Simulation summary

SnGa2Ni2 in P-3m1, (0001) plane strained biaxially by -4.5% by LDA -> cell volume per atom 13.9 A^3/atom
Al3Cd3Sb2AsSe3 in Cm by PBEsol -> cell volume per atom 27.3 A^3/atom
Cu2As in Fm-3m by HSE12 -> cell volume per atom 15.3 A^3/atom; vs measured: Cu2As (P4/nmm): volume = 14.21 Å³/atom (diffraction)
L12 SnPt3, (111) plane strained biaxially by -0.5% by SCAN -> cell volume per atom 15.7 A^3/atom; vs measured: unstrained SnPt3 (Pm-3m): volume = 16.00 Å³/atom (diffraction)
ZnCuY2As2O2 in P-4m2 by r2SCAN -> cell volume per atom 16.8 A^3/atom
PbCs2O3 in Cmc21 by PET-OMat-S (machine-learned potential) -> cell volume per atom 23.7 A^3/atom
WMoKCs3O8 in P3m1 by PET-OMat-S (machine-learned potential) -> cell volume per atom 23.3 A^3/atom
NbHf3C2Si2 in P3m1 by SCAN+rVV10 -> cell volume per atom 14.7 A^3/atom
Cd5S3Se2 in I-4m2 by PBEsol -> cell volume per atom 26.0 A^3/atom
Sn2Al2Se3S in Fmm2 by OFR2 -> cell volume per atom 25.0 A^3/atom
CoNiCd2 in P4/mmm by PBEsol -> cell volume per atom 14.4 A^3/atom
GaAl4N5 in R-3m by HSE06 -> cell volume per atom 8.4 A^3/atom